Computed values

According to HSE06+D3(BJ), a two-dimensional (2D) nanosheet of vanadium(IV) selenide (VSe2) (P63/mmc, no. 194) (1-layer) (remark: doubtful: the cells may be in different spin or electronic states, so their differences needn't come from the stated change) has a work function of 5.06 eV. Experiment gives VSe2 (P-3m1) a work function of 5 eV (film, 1 layer, 300 K, synchrotron photoemission). At the DFT-PBEsol level, a (110)-oriented film of AlMnPt2 (about 12 Å thick, with zinc in place of the outermost aluminum) shows a magnetization M of 1.05 Bohr magnetons per atom. According to DFT-PBEsol, the (110) surface of CrMoAs2 (Pmc21) (11.6 Å film) has a mean nearest-neighbour (NN) spacing of 2.417 Å, a film thickness (nucleus to nucleus) of 10.71 Å and a shortest nearest-neighbor distance of 2.365 Å. According to r2SCAN0, Cd substituting for Hf in HfSiO4 (I41/amd) (1 in 6) has a calculated E_gap (HOMO-LUMO) of 0.706 eV. At the PET-OMAD-S (machine-learned potential) level, La2AuZnSi2 (P-6m2) shows a volume per atom of 22.2 Å³ per atom. According to DFT (LDA), the (110) surface of CoNiCu3Al5 (P4mm) (6.2 Å film) has a work function of 4.89 eV. At the DFT-r2SCAN level, B2Ni3Sc (Imma, no. 74) shows a density of states within about 0.4 eV of the Fermi energy of 0.493 states/eV per atom. According to DFT-PBEsol, a (010)-oriented film of Mo2RhTa3 (~13 Å slab cut parallel to the {110} planes of the cubic parent structure) has a density of states within about 0.2 eV of the Fermi energy of 0.850 states/eV per atom.